DFT results

formula	symmetry	functional	remark	ΔHf [eV atom⁻¹]	expt.
hexagonal Nb2WCN2	P-6m2	OFR2	doubtful: it includes the strain energy of another functional's geometry	-0.81	-
hexagonal Co3AgCu3	P6_3mc	LDA	doubtful: it includes the strain energy of another functional's geometry	0.22	-
MnP-type NiSi	-	PET-OMat-S (machine-learned potential)	-	-0.48	formation enthalpy = -86.3 kJ/mol
monoclinic Ge11C	C2	PET-MAD-S 1.6 (machine-learned potential)	-	0.39	-
monoclinic CePd2Al7In	Cm	rVV10	doubtful: it includes the strain energy of another functional's geometry	-0.44	-
rhombohedral ordered Cd0.25Hg0.75Se0.75S0.25	R3m	AM05	doubtful: it includes the strain energy of another functional's geometry	-0.29	-
tetragonal MoGeSi	P4/mmm	PBEsol	-	-0.41	-
monoclinic Hf2SnS4Se2	Cm	rev-vdW-DF2	-	-1.18	-
monoclinic Sc2Al3Ge2	C2/m	SevenNet-0 (machine-learned potential)	-	-0.51	-
trigonal HfZr2S6	P-31m	r2SCAN+D3(BJ)	-	-1.88	-
orthorhombic ordered Mg0.5Hg0.5Se	Pna2_1	PET-MAD-S 1.6+D3(BJ) (machine-learned potential)	-	-0.84	-
orthorhombic Li2AgI3	Cmc2_1	MACE-MPA-0+D3(BJ) (machine-learned potential)	-	-1.12	-